With DFT-PBE, we obtain for ordered Ga1.5Al0.5O3 (Cm) (at 10 GPa) an a-axis lattice constant of 11.99 Å, a length of lattice vector b of 2.989 Å, a cell length c of 5.760 Å, a ρ of 5.503 g cm⁻³, a mean nearest-neighbour distance of 1.849 Å and a shortest Ga–neighbor distance in the first coordination shell of 1.828 Å. Calculations on ordered In0.5Al0.5P (P-4m2) ((001)-plane biaxial strain: -1%) with DFT-PBEsol yield an a-axis lattice constant of 3.970 Å, a cell length c of 11.46 Å, a ρ of 3.746 g cm⁻³, a mean nearest-neighbour distance of 2.429 Å, a shortest Al–neighbor distance in the first coordination shell of 2.377 Å and a longest Al–X distance (X = first-shell neighbor) of 2.389 Å. Calculations on Co2Ge (P63/mmc) (at 6 GPa) with DFT-r2SCAN yield an a-axis lattice constant of 3.927 Å, a cell length c of 4.893 Å, a ρ of 9.679 g cm⁻³, a mean nearest-neighbour distance of 2.327 Å and an average of the 11 shortest interatomic distances from the Ge site of 2.469 Å. Experiment gives Co2Ge (P63/mmc) at ambient pressure a = 3.914, c = 5.004 Å (X-ray diffraction). Experiment gives Co2Ge (hexagonal, P63/mmc) at ambient pressure a density of 8.91 g/cm³. Calculations on ordered Ta0.5Nb0.5Co3 (P4/mmm) with DFT-PBEsol yield an a-axis lattice constant of 3.585 Å, a cell length c of 7.170 Å, a ρ of 11.31 g cm⁻³, a mean nearest-neighbour distance of 2.534 Å, a shortest Ta–neighbor distance in the first coordination shell of 2.535 Å and a longest Ta–X distance (X = first-shell neighbor) of 2.537 Å. With DFT-PBE, we obtain for ordered In0.6Ga0.2Al0.2Sb (Cm) ((100)-plane biaxial strain: -1.5%) an a-axis lattice constant of 15.18 Å, a length of lattice vector b of 4.513 Å, a cell length c of 11.02 Å, a ρ of 5.260 g cm⁻³, a mean nearest-neighbour distance of 2.730 Å and a shortest Ga–neighbor distance in the first coordination shell of 2.668 Å. Calculations on ordered In0.5Ga0.25Al0.25As (Pmm2) ((100)-plane biaxial strain: -2.4%) with DFT-PBEsol yield an a-axis lattice constant of 4.232 Å, a length of lattice vector b of 8.113 Å, a cell length c of 5.736 Å, a ρ of 5.278 g cm⁻³, a mean nearest-neighbour distance of 2.483 Å and a shortest In–neighbor distance in the first coordination shell of 2.576 Å. Calculations on ordered Ge0.75Si1.25C (Pm) ((100)-plane biaxial strain: +0.8%) with DFT-r2SCAN yield an a-axis lattice constant of 4.840 Å, a length of lattice vector b of 3.025 Å, a cell length c of 11.27 Å, a ρ of 4.094 g cm⁻³, a mean nearest-neighbour distance of 1.939 Å and a shortest Si–neighbor distance in the first coordination shell of 1.845 Å. With DFT-r2SCAN, we obtain for Cd5S3Se2 (R3m) (+1% biaxial strain in the (0001) plane) an a-axis lattice constant of 4.269 Å, a cell length c of 51.37 Å, a ρ of 5.016 g cm⁻³, a mean nearest-neighbour distance of 2.573 Å, a shortest Cd–neighbor distance in the first coordination shell of 2.547 Å and a longest Cd–X distance (X = first-shell neighbor) of 2.659 Å. Calculations on NiFeMn (I4mm) ((001)-plane biaxial strain: +1.5%) with DFT-PBEsol yield an a-axis lattice constant of 2.468 Å, a cell length c of 10.18 Å, a ρ of 9.075 g cm⁻³, a mean nearest-neighbour distance of 2.383 Å, a shortest Ni–neighbor distance in the first coordination shell of 2.468 Å and a longest Ni–X distance (X = first-shell neighbor) of 2.485 Å. With PBE+U, we obtain for Rh6EuSi4 (P-6m2) an a-axis lattice constant of 7.063 Å and a cell length c of 3.801 Å. Calculations on InGaAl4P6 (P3m1) with DFT-PBEsol yield an a-axis lattice constant of 3.910 Å, a cell length c of 19.17 Å, a ρ of 3.129 g cm⁻³ and a mean nearest-neighbour distance of 2.373 Å. Calculations on dipotassium tritelluride (Pnma) with DFT-PBEsol yield an a-axis lattice constant of 16.03 Å, a length of lattice vector b of 10.15 Å, a cell length c of 4.438 Å, a ρ of 4.239 g cm⁻³, a mean nearest-neighbour distance of 3.097 Å and a shortest K–neighbor distance in the first coordination shell of 3.469 Å. Measurements on K2Te3 (Pnma) find a = 15.938, b = 10.097, c = 4.686 Å (diffraction, on the paper's own axes). With DFT-PBE, we obtain for a sheet of SnPbS2 an a-axis lattice constant of 4.172 Å, a length of lattice vector b of 4.280 Å, a mean nearest-neighbour distance of 2.640 Å, a thickness d from the bottommost to the topmost atom of 2.825 Å, a shortest Sn–neighbor distance in the first coordination shell of 2.609 Å and a longest Sn–X distance (X = first-shell neighbor) of 2.773 Å. Calculations on LiAgH2O2 (Pm) (at 8 GPa) with DFT-PBEsol yield an a-axis lattice constant of 3.381 Å, a length of lattice vector b of 3.216 Å, a cell length c of 4.965 Å, a ρ of 4.737 g cm⁻³, a mean nearest-neighbour distance of 1.354 Å and a shortest Li–neighbor distance in the first coordination shell of 1.853 Å. Calculations on Ga4AlAs2Sb3 (R3m) with DFT-PBE yield an a-axis lattice constant of 4.276 Å, a cell length c of 52.27 Å, a ρ of 4.940 g cm⁻³ and a mean nearest-neighbour distance of 2.571 Å. Calculations on elemental selenium (P3121) ((0001)-plane biaxial strain: -1.2%) with PBE+D3(BJ) yield an a-axis lattice constant of 3.994 Å, a cell length c of 5.169 Å, a ρ of 5.510 g cm⁻³, a mean nearest-neighbour distance of 2.451 Å, a shortest Se–neighbor distance in the first coordination shell of 2.451 Å and a longest Se–X distance (X = first-shell neighbor) of 2.451 Å. In experiments on unstrained Se (hexagonal (metallic), P3121), the density is 4.79 g/cm³. In experiments on unstrained Se (hexagonal, P3121), a = 4.366, c = 4.959 Å (298 K).